DFT results

Calculations on rhombohedral Au2 C1 Ti2 (R3̄m) with r²SCAN yield a ΔE_f of -0.7 eV/atom.
With r²SCAN, we obtain for tetragonal Ga4 Hf1 Ti1 Zr4 (P4/m) a mean density of states in a window of roughly ±0.4 eV centred on E_F of 0.681 states/eV per atom, a DOS spin polarization near E_F of -5.60 %, a modulus of rigidity (Hill average) of 77.17 GPa, an E_Hill of 190.8 GPa, a largest local spin magnetic moment μ_spin of 1.311 μB and a Poisson's ratio ν_H in the Hill approximation of 0.237.
Calculations on Cd incorporated on the In sublattice (Cd_In) (site 2 of 3) in monoclinic Al1 Ga3 In3 Sb7 (Cm) (1 in every 9 substituted) with r²SCAN yield a unit-cell edge length a of 14.79 Å, a lattice parameter b of 4.447 Å, a unit cell dimension c of 13.44 Å, a mean dopant–neighbour distance over the 4 closest atoms of 2.794 Å and a relative change in mean atomic volume of -0.272 %.
Calculations on the (101̄1) facet of rhombohedral Au4 Ga2 In1 (R3̄m) (3.6 Å thick) with HSE06 yield an electron work function of 4.4 eV.
Calculations on the (101̄0) facet of rhombohedral Mg2 Se1 Te1 (R3̄m) (10.4 Å thick) with r²SCAN yield an ionisation energy of 4.5 eV.
With optPBE-vdW, we obtain for Bi incorporated on the S sublattice (Bi_S) in a sheet of S2 Ta1 (1 in every 24 substituted) a mean density of states in a window of roughly ±0.4 eV centred on E_F of 0.360 states/eV per atom.
Calculations on the neutral Pt vacancy (V_Pt) (next to 3 Al, 5 Cu and 3 Pt) in triclinic Al3 Cu3 Pt4 (P1) (30-atom host supercell) with r2SCAN+SOC yield a mean density of states in a window of roughly ±0.4 eV centred on E_F of 0.379 states/eV per atom.
With N12, we obtain for S substituting for N (site 3 of 3) in Ga3SiCN3 (Pm) (1 in 12) a computed largest spacing between adjacent energy levels near the Fermi level of 2.485 eV and a computed electronic gap between occupied and empty levels of 0.000 eV.
Calculations on the (001) facet of tetragonal Cd4 Mg1 O5 (I4/m) (6.9 Å thick) with HSE06 yield a surface formation energy of 0.6 J m⁻².
With HSE06, we obtain for Hf incorporated on the Au sublattice (Hf_Au) in fluorite-type AuAl₂ (6.25% Hf substitution) (remark: doubtful: the k-mesh, or the interpolation on it, may be too coarse) a mean density of states in a window of roughly ±0.4 eV centred on E_F of 0.262 states/eV per atom.
Calculations on the (100) facet of tetragonal Ag2 Zr1 (I4/mmm) (8.8 Å thick) with HSEsol yield an electron work function of 4.0 eV.
With vdW-DF2, we obtain for neutral interstitial Li (Liᵢ) in trigonal C5 Nb1 Si3 Ta1 (P3m1) (40-atom host supercell) a mean density of states in a window of roughly ±0.4 eV centred on E_F of 0.320 states/eV per atom.
With MS0, we obtain for monoclinic Al4 S3 Se1 Te2 (Cm) an average volume per atom of 27 Å^3/atom.
With vdW-DF2, we obtain for orthorhombic Cd1 Pb1 Sn1 Te3 (Imm2) (remark: doubtful: it includes the strain energy of another functional's geometry) a ΔE_f of -0.3 eV/atom.
With r²SCAN, we obtain for Pb substituting for Ag in Ag2GaAl4 (R-3m) (1 in 8) a mean density of states in a window of roughly ±0.4 eV centred on E_F of 0.304 states/eV per atom.
With PBEsol, we obtain for a neutral Sn interstitial (Snᵢ) in monoclinic Co5 Ga3 Sn2 (P2₁/m) (40-atom host supercell) (remark: doubtful: it relaxed to a cell whose proportions differ from the given one's by over 8%) a mean density of states in a window of roughly ±0.4 eV centred on E_F of 0.964 states/eV per atom.
With optB86b-vdW, we obtain for Pb incorporated on the Zr sublattice (Pb_Zr) in Ruddlesden-Popper Ba₂ZrO₄ (I4/mmm) (1 in every 5 substituted) (remark: doubtful: it includes the strain energy of another functional's geometry) a substitution energy E_sub of 7.8 eV.
With PBEsol, we obtain for the (010) surface of Ga2Al3As4Sb (Imm2) (6.1 Å film) a computed energy band gap of 0.0 eV.
With HSE06, we obtain for Ga incorporated on the vanadium sublattice (Ga_V) in kagome-staircase Ni₃V₂O₈ (1 in every 4 substituted) a computed largest spacing between adjacent energy levels near the Fermi level of 0.966 eV, a computed electronic gap between occupied and empty levels of 0.741 eV, a net spin magnetisation per cell of 10 μB and a largest local spin magnetic moment μ_spin of 1.691 μB. Experiment gives undoped Ni3V2O8 (Kagome staircase, Cmce) a band gap of 2.29 eV (single crystal, 300 K, optical absorption).
Calculations on the neutral Si vacancy (V_Si) (site 2 of 2) in tetragonal As4 Be1 Mg1 Si2 (I4̄) (pure-element reservoirs, 64-atom supercell) with r2SCAN+D4 yield a formation enthalpy of 4.1 eV.
Calculations on TaNb3Ni16Al4 (P-43m) with BEEF-vdW yield a mean density of states in a window of roughly ±0.4 eV centred on E_F of 0.910 states/eV per atom.
Calculations on a (112̄0) slab of Fe1 O2 Pt1 (thickness ≈ 8 Å, indices referred to the ordered cell, Cr substituted for the outermost Fe) with HSE06 (remark: doubtful) yield an electron work function of 4.0 eV.
Calculations on BaSrGa4Te8 (C222) with r²SCAN yield a mean interatomic distance between barium and its 8 nearest neighbouring atoms of 3.602 Å.
With r²SCAN, we obtain for La2BiS (R-3m) a unit-cell edge length a of 4.442 Å, a unit cell dimension c of 21.72 Å, a density of 6.961 g/cm^3, a mean distance to the closest neighbouring atom of 3.089 Å and a minimum interatomic distance of 3.035 Å.